At the DFT-r2SCAN level, LaIr3 in R-3m, no. 166 shows a volume of 18.5 Å³ per atom.

According to r2SCAN+D4, rocksalt rubidium fluoride has a highest phonon at Γ with LO-TO splitting of 275 cm⁻¹ and a LO phonon at Γ of 275 cm⁻¹. Experimentally, RbF (Fm-3m) has a zone-centre LO phonon of 286 cm⁻¹ (NaCl structure, 80 K, inelastic neutron scattering).

At the DFT-r2SCAN level, bixbyite indium(III) oxide shows a lattice constant a of 10.155 Å. Experimentally, In2O3 (Ia-3) has a = 10.11 Å (cubic).

At the r2SCANh level, C15 GdFe2 in Fd-3m shows a formation energy of 0.06 eV per atom. Experimentally, it has a formation enthalpy of -35 kJ/mol, or -0.12 eV per atom (at 298 K, by solution calorimetry).

At the DFT-PBEsol level, bütschliite K2Ca(CO3)2 shows an elastic constant C33 of 50.6 GPa, an elastic constant C44 of 13.5 GPa and an elastic constant C66 of 41.1 GPa.

According to LAK, Th3P4-type Nd3Te4 has a formation energy of -1.49 eV per atom.

According to DFT (LDA), RhSn2 in I4/mcm, no. 140 has a lattice constant a of 6.351 Å and a lattice constant c of 5.625 Å. Experimentally, it has a = 6.398, c = 5.643 Å (diffraction).

At the HSEsol level, Ir3Ge7-type molybdenum antimonide shows a lattice constant a of 9.476 Å. When Mo3Sb7 (Im-3m) is measured, a = 9.591 Å (Ir3Ge7 type).

According to rev-vdW-DF2, NaB15 in Imma has a lattice constant a of 5.832 Å, a lattice constant b of 10.271 Å and a lattice constant c of 8.422 Å. When it is measured, a = 5.847, b = 10.298, c = 8.415 Å (diffraction, on the paper's own axes).

According to DFT-PBEsol, CsCeCdSe3 in Cmcm, no. 63 has a net magnetic moment of 0.17 μB per atom.

At the DFT (LDA) level, Mg10Si3O14(OH)4 in Pnn2, no. 34 shows a formation energy of -2.83 eV per atom. Experiment gives Mg10Si3O14(OH)4 (superhydrous B, Pnnm) a formation enthalpy of -9328 kJ/mol (298 K, drop-solution calorimetry).

At the B3LYP level, Ruddlesden-Popper strontium orthotitanate shows a highest phonon at Γ with LO-TO splitting of 704 cm⁻¹.